DFT results

6H-zinc monosulfide, at 4.5 GPa
functional: DFT-r2SCAN
volume: 18.6 Å³ per atom
experiment: ZnS (8-layer polytype, P63mc) at ambient pressure: volume 19.71 Å³/atom (diffraction)

CsRbGeCl4 [I4mm], +1% uniaxial strain along [110]
functional: DFT (LDA)
volume: 30.2 Å³ per atom

CaLi2AlS4 [I-42m]
functional: DFT-PBEsol
volume: 18.9 Å³ per atom

MgZnO2 [R3m]
functional: DFT-r2SCAN
volume: 11.8 Å³ per atom

PbSi3Ge4 [R3m], -2.25% biaxial strain in the (0001) plane
functional: DFT-r2SCAN
volume: 22.8 Å³ per atom

SiBiTe3 [P-31m]
functional: HSE06+D3
volume: 33.9 Å³ per atom

BaSrRhNiO6 [F-43m]
functional: PET-OMat-S (machine-learned potential)
volume: 13.0 Å³ per atom

ordered InP0.25As0.25Sb0.5 [Pmm2]
functional: MS1
volume: 31.1 Å³ per atom

Cs2CdZnF6 [Fm-3m]
functional: AM05
volume: 16.6 Å³ per atom

BaPdGa [P4/nmm]
functional: MACE-MPA-0 (machine-learned potential)
volume: 29.2 Å³ per atom

Nb3Bi [Pm-3n]
functional: DFT-PBEsol
volume: 18.7 Å³ per atom

ZrGeO4 (zirconium orthogermanate) [I41/a], -0.75% biaxial strain in the (001) plane
functional: DFT-r2SCAN
volume: 10.4 Å³ per atom
experiment: unstrained ZrGeO4 (I41/a): volume 10.41 Å³/atom (diffraction)

SiSSe [C2/m]
functional: r²SCAN+D3(BJ)
volume: 26.2 Å³ per atom

MoMgZn2 [P4/mmm]
functional: DFT-PBEsol
volume: 15.3 Å³ per atom

Nb3Mo3CuAl [R3]
functional: BEEF-vdW
volume: 16.2 Å³ per atom

La3CuO6 [P2/m]
functional: DFT-r2SCAN
volume: 14.9 Å³ per atom

Zr3Si3N8 [R-3m]
functional: vdW-DF3-opt2
volume: 11.0 Å³ per atom

Mg4RhAg [P4/mmm], at 3 GPa
functional: DFT-HSE06
volume: 17.3 Å³ per atom

Hg3Sb2AsP3 [P31m]
functional: vdW-DF2
volume: 33.8 Å³ per atom

anatase (titanium(IV) oxide), +1.5% uniaxial strain along [110]
functional: Buckingham (force field)
volume: 11.4 Å³ per atom
experiment: unstrained TiO2 (I41/amd): volume 11.17 Å³/atom (diffraction)

WO2F2 (tungsten dioxydifluoride) [Pmc21]
functional: vdW-DF2
volume: 20.5 Å³ per atom

LaHBrI [R3m], at 2 GPa
functional: HSE06+D3
volume: 25.9 Å³ per atom

CsAcSe2 [R-3m]
functional: r²SCAN+D3(BJ)-ATM
volume: 38.2 Å³ per atom

LaAg2SnGe [I4mm]
functional: DFT (LDA)
volume: 21.5 Å³ per atom